Q: What does r²SCAN give for NbLi₃S₄ (P4̄3m) (remark: without LO-TO splitting)?
A: The highest phonon wavenumber at q = 0 (without LO–TO splitting) is 485 cm⁻¹.

Task: estimate the PET-OMat-S (machine-learned potential) result for GaInSb₂ (P3m1) (remark: without LO-TO splitting).
Answer: highest phonon wavenumber at q = 0 (without LO–TO splitting) 189 cm⁻¹

Task: estimate the PET-MAD-S 1.6 (machine-learned potential) result for ScSnSbS₄ (I4̄m2) (remark: without LO-TO splitting).
Answer: highest phonon wavenumber at q = 0 (without LO–TO splitting) 261 cm⁻¹

Task: estimate the PBE result for zinc-blende GaAs (F-43m) (remark: without LO-TO splitting).
Answer: highest phonon wavenumber at q = 0 (without LO–TO splitting) 251 cm⁻¹
As measured, it has a highest zone-centre phonon of 268.2 cm⁻¹ (far-infrared ellipsometry).

Task: estimate the LDA result for HgTe (F4̄3m) (remark: without LO-TO splitting).
Answer: highest phonon wavenumber at q = 0 (without LO–TO splitting) 116 cm⁻¹
In the lab, HgTe (zinc blende, F-43m) shows a highest zone-centre phonon of 116 cm⁻¹ (film, 1.5 K, resonant Raman scattering).

Task: estimate the SevenNet-0 (machine-learned potential) result for VSi2 (I4/mmm) (remark: without LO-TO splitting).
Answer: highest phonon wavenumber at q = 0 (without LO–TO splitting) 364 cm⁻¹

Task: estimate the PET-MAD-S 1.6 (machine-learned potential) result for δ-WN (P6̄m2) (remark: without LO-TO splitting).
Answer: highest phonon wavenumber at q = 0 (without LO–TO splitting) 444 cm⁻¹

Task: estimate the MACE-MPA-0 (machine-learned potential) result for Hf2VN3 (P2/m) (remark: without LO-TO splitting).
Answer: highest phonon wavenumber at q = 0 (without LO–TO splitting) 561 cm⁻¹